cubic Laves phase ZrCo2 by PBE0 (remark: in its own antiferromagnetic order) → magnetic moment 0.00 μB per atom
RbY(TeO3)2 (space group Pnma), on the r2SCAN structure by DD-r2SCANH with spin-orbit coupling → calculated band gap 5.60 eV
RhPb (space group P6/mmm) by r²SCAN → volume 21.1 Å³ per atom; vs expt.: volume 20.61 Å³/atom (diffraction)
chalcopyrite copper aluminum ditelluride by GGA-PBE → formation energy -0.34 eV per atom
ferberite (iron tungstate) (space group P2/c) by r2SCANh → spin moment of Fe 3.41 μB; vs expt.: ordered moment 4.75 μB (for Fe, 30 K, neutron powder diffraction)
CeNi2Al3 (space group P6/mmm) by HSE → formation energy -0.66 eV per atom
URu2Si2 (space group I4/mmm) by LAK (remark: in its own antiferromagnetic order) → magnetic moment 0.00 μB per atom
fangite (Tl3AsS4) by GGA-PBE → volume 30.3 Å³ per atom; vs expt.: volume 27.39 Å³/atom (diffraction)
tetraindium tritelluride (space group Pnnm), on the r2SCAN+rVV10 structure by HLE17 → calculated least direct gap 0.28 eV; vs expt.: band gap 0.48 eV
ThS (space group Fm-3m) by vdW-DF3-opt2 → formation energy -1.96 eV per atom; vs expt.: formation enthalpy -94.5 kcal/mol (single crystal, 298 K)
sodium manganese trifluoride (space group Pnma) by AM05 → elastic constant C33 89.4 GPa, elastic constant C44 21.3 GPa, elastic constant C66 25.5 GPa
barium-I by r2SCAN+D4 → elastic constant C33 12.9 GPa, elastic constant C44 9.2 GPa, elastic constant C66 9.2 GPa; vs expt.: C44 9.5 GPa (300 K, inelastic neutron scattering)